Computed values

Crystal & Symmetry & System & Method & Bulk elastic modulus [GPa] & experimental value \\
\hline
Pd3Fe & Pm-3m & on the lattice of Ni3Fe & EAM (force field) & 501 & Pd3Fe (atomically ordered cubic (Cu3Au type), Pm-3m): bulk modulus 188 GPa (single crystal, high-pressure single-crystal neutron diffraction) \\